Crystal, Space group, Case, Theory, Remark, Result, expt.
Cd₇MgS₅Se₃, "P3m1, #156", -, r2SCAN, -, density 4.748 g/cm³; mean distance to the nearest neighbour 2.549 Å; lattice constant a 4.213 Å; lattice constant c 27.49 Å; mean distance from the Cd site to its 4 nearest neighbours 2.586 Å, -
LaPdGa2, Cmcm, -, PBEsol, -, density of states within about 0.2 eV of the Fermi level 0.707 states/eV per atom, -
Sc8SnGe3N2, Amm2, -, r2SCAN, -, density of states within about 0.4 eV of the Fermi level 0.650 states/eV per atom, -
MnIr₄, "R-3m, #166", -, N12, not the ground state, density of states within about 0.2 eV of the Fermi level 1.095 states/eV per atom; spin polarisation near the Fermi level 1.50 %; largest spin moment on one atom 1.001 μB, -
C₅FeO₅, "C2/c, #15", -, LDA, -, calculated band gap 3.57 eV, -
CsRbSrH4, Cmcm, -, HSE06, -, calculated smallest direct gap 3.875 eV, -
PbAl₄, "P-3m1, #164", -, PBEsol, -, bulk modulus 62 GPa, -
Ga₃Co₄Mg, "P4/mmm, #123", -, MACE-MPA-0 (machine-learned potential), without LO-TO splitting, highest zone-center phonon 337 cm⁻¹, -
Hg₂SiS₄, "I-42m, #121", -, SG4, -, elastic Debye temperature 187.5 K, -
ilmenite CdTiO3, R-3, at 4 GPa, PBEsol, -, volume 11.5 Å³ per atom, CdTiO3 (R-3) at ambient pressure: volume = 11.85 Å³/atom (diffraction)
Nb2PtPd3, Pmm2, -, r2SCAN, -, volume 15.7 Å³ per atom, -
ULi₄O₅, "I4/m, #87", "+2.25% biaxial strain in the (001) plane, other dimensions held", N12, without LO-TO splitting, highest zone-center phonon 707 cm⁻¹, -